Computed values

* Ru2GeSi (P4/mmm): rVV10 (remark: doubtful) mean Fermi velocity 7.923 10⁵ m/s
* zinc (Cmcm): PBEsol volume 14.3 Å³/atom; vs measured: Zn (P63/mmc): volume = 15.21 Å³/atom (diffraction)